According to WC, IrCoGe (P4/nmm) has an average DOS within approximately ±0.4 eV of the Fermi level of 1.085 states/eV per atom, a spin polarization around the Fermi energy of -39.02 % and a maximum local spin moment of 1.068 μ_B.
At the DFT-r2SCAN level, Ag2AuIn (P3m1) shows a formation energy per atom of -0.01 eV atom⁻¹.
At the DFT-r2SCAN level, Sc6HfZr (Pm, No. 6) ((1+1) SL) (remark: doubtful: the average over energy may be far from the value at the Fermi level itself, and can even change the other way) shows an average DOS within approximately ±0.4 eV of the Fermi level of 1.430 states/eV per atom.
According to DFT-HSE06, Ca4Pt4ZnCd (Pmmn) (2 + 2 superlattice) has an average DOS within approximately ±0.4 eV of the Fermi level of 0.322 states/eV per atom.
At the DFT-r2SCAN level, MgCdAt4 (P2221, No. 17) ((2+2) SL) shows a formation energy per atom of -1.03 eV atom⁻¹.
At the DFT-HSE06 level, AlGaTeSSe (Cc, No. 9) ((1+1) SL) shows an average volume per atom of 29.0 Å^3/atom.
According to DFT-PBEsol, LaAuO2 (P2/c) has a formation energy per atom of -2.21 eV atom⁻¹.
According to BEEF-vdW, α-Cr has an average volume per atom of 11.6 Å^3/atom. As measured, it has a volume of 11.99 Å³/atom (diffraction).
According to HSEsol, a nanosheet of GaSe has a calculated min. direct gap of 2.771 eV.
At the TPSS level, Ti4MnCr (Cmmm, No. 65) ((1+1) SL) shows an average volume per atom of 14.5 Å^3/atom.
According to EAM (force field), CsCl-type PdCu has an average volume per atom of 13.7 Å^3/atom. Measurements on it find a volume of 13.34 Å³/atom (diffraction).
According to PBEsol+DMFT, NbC (P-6m2, No. 187) has a maximum long-time d-shell magnetic moment in the paramagnetic phase of 0.128 μ_B, a largest instantaneous d-shell magnetic moment of 1.659 μ_B and a quasiparticle mass renormalization of 1.081.
At the DFT-r2SCAN level, NiPtCu6 (I4mm, No. 107) ((1+1) SL) shows a formation energy per atom of -0.06 eV atom⁻¹.
According to DFT-PBEsol, inverse Heusler Fe2NiAl has an average volume per atom of 11.3 Å^3/atom.
According to MACE-MPA-0 (machine-learned potential), BaSrCaIn2Sb4 (P21/m, No. 11) ((2+2) SL) has an average volume per atom of 33.7 Å^3/atom.
According to DFT-r2SCAN, Sc2TeSe (R3m) has an average volume per atom of 22.8 Å^3/atom.
According to DFT-r2SCAN, Pt2B (P63/mmc) has a formation energy per atom of -0.20 eV atom⁻¹.
According to DFT-r2SCAN, Co3Pt (I4/mmm, No. 139) has a formation energy per atom of -0.09 eV atom⁻¹.
According to DFT-HSE06, a nanosheet of CaTlSCl (2L, parallel, top-layer Tl over bottom-layer Cl) has a calculated min. direct gap of 1.911 eV.
At the DFT-r2SCAN level, Zr3AlC (Pm-3m, No. 221) (remark: doubtful: the average over energy may be far from the value at the Fermi level itself, and can even change the other way) shows an average DOS within approximately ±0.4 eV of the Fermi level of 0.484 states/eV per atom.
According to DFT-r2SCAN, Cs2NiRhS4 (P2/m, No. 10) ((1+1) SL) has a volumetric mass density of 5.171 g cm⁻³, an average nearest-neighbor distance of 2.633 Å, a lattice parameter a of 6.444 Å, a cell length b of 3.698 Å, a unit-cell edge length c of 7.837 Å and a conventional unit cell angle β of 107.2 °.
According to DFT-PBEsol, HfMn2AsP (Pmmn) (2 + 2 superlattice) has a formation energy per atom of -0.63 eV atom⁻¹.
At the vdW-DF2 level, Ti2Cu3 (P4/nmm, No. 129) (remark: doubtful: it includes the strain energy of another functional's geometry) shows a formation energy per atom of -0.06 eV atom⁻¹. Measurements on it find a formation enthalpy of -46.8 kJ/mol (calorimetry).
At the DFT-r2SCAN level, Zr4Co4NiPd (Pmmn, No. 59) ((2+2) SL) shows a formation energy per atom of -0.26 eV atom⁻¹.
At the DFT (LDA) level, Ti4InPb (Amm2, No. 38) ((1+1) SL) (remark: doubtful: it includes the strain energy of another functional's geometry) shows a formation energy per atom of -0.13 eV atom⁻¹.
At the DFT-PBEsol level, Ti2Cd (I4/mmm, No. 139) shows a formation energy per atom of -0.10 eV atom⁻¹.
At the DFT-r2SCAN level, a nanosheet of TaS2 (bilayer, parallel stacking, S over S) shows an average DOS within approximately ±0.2 eV of the Fermi level of 0.769 states/eV per atom.
At the DFT-HSE06 level, B2AsP (P-4m2, No. 115) ((4+4) SL) shows a median of the optical transition energies of 7.000 eV.
According to MACE-MPA-0 (machine-learned potential), Hg2SnGeAs2P2 (C2, No. 5) ((1+1) SL) has a B0 of 55 GPa.
According to DFT-HSE06, RbTlK2Cd2O4 (P4mm, No. 99) ((2+2) SL) has an average volume per atom of 23.0 Å^3/atom.
At the optB86b-vdW level, rhombohedral CsGeI3 (remark: doubtful: the k-mesh, or the interpolation on it, may be too coarse) shows a hole effective mass (harmonic mean over directions) of 0.154 mₑ.
At the MACE-MPA-0+D3(BJ) (machine-learned potential) level, CuAgO3 (P2, No. 3) ((2+2) SL) shows an average volume per atom of 11.4 Å^3/atom.